Simulation summary

Crystal, Space group, Functional, Result, expt.
SrCoO₃, "C222₁, #20", r2SCAN+U, V/N 11 Å^3/atom, SrCoO3 (Pm-3m): volume 11.23 Å³/atom (diffraction)
CuGa3As2Se2, P-4m2, DFT (r2SCAN), m*_DOS (electrons) 0.054 m0; effective density of states at the conduction band edge at 300 K 3.2e+17 cm^-3; splitting between the lowest and second-lowest conduction bands 1.02 eV; m_h 0.59 m0; hole DOS effective mass 1.4 m0; effective density of states at the valence band edge at 300 K 4e+19 cm^-3, -
Ca₂Pt₄Zn₅, "Fmmm, #69", DFT (r2SCAN), imaginary part of the dielectric constant due to interband transitions at 0.5 eV 72; imaginary part of the dielectric constant due to interband transitions at 0.75 eV 42; imaginary part of the dielectric constant due to interband transitions at 1 eV 39; imaginary part of the dielectric constant due to interband transitions at 1.25 eV 35; imaginary part of the dielectric constant due to interband transitions at 1.5 eV 27; imaginary part of the dielectric constant due to interband transitions at 2 eV 13, -
RbAgBiBr₆, "C2, #5", r2SCAN+rVV10, distance to the convex hull 61 meV atom⁻¹; crystal binding energy relative to isolated atoms 2.60 eV atom⁻¹; mass density 4.47 g/cc; DFT+SOC formation energy -0.839 eV atom⁻¹, -
Pd₈Ga₂Al, "C2/m, #12", DFT (r2SCAN), V/N 15 Å^3/atom, -
Cs₆H₅Br, "C2/m, #12", r2SCAN+rVV10, m*_DOS (electrons) 1.6 m0; effective density of states at the conduction band edge at 300 K 5e+19 cm^-3; splitting between the lowest and second-lowest conduction bands 0.25 eV; m_h 1.8 m0; hole DOS effective mass 3.0 m0; effective density of states at the valence band edge at 300 K 1.3e+20 cm^-3, -
Ca₂SeCl₂, "R3̄m, #166", r2SCAN+rVV10, electron effective mass in the ab plane 0.57 m0; electron effective mass along c 2.4 m0, -
NaLiSbCl₆, "P3̄1c, #163", r2SCAN+rVV10, electron effective mass in the ab plane 1.8 m0; electron effective mass along c 2.8 m0, -
SrCa₃Pt, "Cmmm, #65", DFT (r2SCAN), avg. Bader charge (Sr) 0.86 e; avg. Bader charge (Pt) -2.80 e, -
BaCaAu₂, "P4/mmm, #123", DFT (r2SCAN), reflectivity at 450 nm 32 %; reflectivity at 550 nm 28 %; reflectivity at 633 nm 49 %; reflectivity at 650 nm 52 %, -
Ba3B2N4, P212121, hybrid DFT (HSE06), "calculated smallest direct band-gap energy E_g,dir 3.75 eV; calculated band gap in the presence of spin-orbit coupling 3.56 eV", -
HfGeTe₄, "Cmc2₁, #36", r2SCAN+rVV10, B/G ratio 1.40; longitudinal sound velocity 2.83 km/s; v_t 1.71 km/s; average sound velocity 1.89 km/s; characteristic Debye temperature Θ 182 K; κ_min 0.36 W m-1 K-1, -